Compound	Space group	Case	Theory	Calculated bandgap energy [eV]	experiment
Cd3In	No. 71	+1.6% strain along the [100] axis, no transverse cell relaxation	PBE+D3(BJ)	0.00	-
GeBi4Te7	P-3m1	-	LDA	0.34	band gap = 0.21 eV (powder, temperature dependence of resistivity in the intrinsic region)
NiIn2Bi2	No. 107	-	LDA	0.00	-
MoTe2	-	sheet, +0.8% uniaxial strain in its plane, at right angles to a shortest lattice vector	HSE06@PBE	1.68	-
MgSiO3	No. 12	-	PBE	4.65	MgSiO3 (enstatite, Pbca): band gap = 8.8 eV (300 K, normal-incidence specular reflectance)
Nb2VN3	P-6m2	-	LDA	0.00	-
Hf2Nb3SiCN3	Imm2	-	PBE	0.00	-
wurtzite CdS	P63mc	-	PBEsol	1.09	band gap = 2.42 eV (bulk)
TiRuO3	No. 161	under biaxial strain of -3% in the (0001) plane, other dimensions fixed	PBE	0.38	-
AlAs	-	uniaxial [001] strain of +3%	PBEsol	1.29	unstrained AlAs (zinc blende, F-43m): band gap = 2.15 eV (300 K, indirect)
Fe3Co2Ni	No. 123	+3% biaxial strain parallel to (001)	r²SCAN	0.00	-
GeHfO4	No. 65	-	PBEsol	1.58	-
ordered In0.75Ga0.25Se	No. 156	-1% biaxial strain parallel to (0001)	r²SCAN+D4	0.91	-
hcp Al	No. 194	starting from hexagonal close packing	PBEsol	0.00	Al (phase not stated): band gap = 0 eV (a metal, no gap)
K2AgInCl6	No. 225	-	PBE	0.87	-
ordered AlAs0.5Sb0.5	No. 156	+1% biaxial strain parallel to (0001)	HSE06@PBE	0.84	-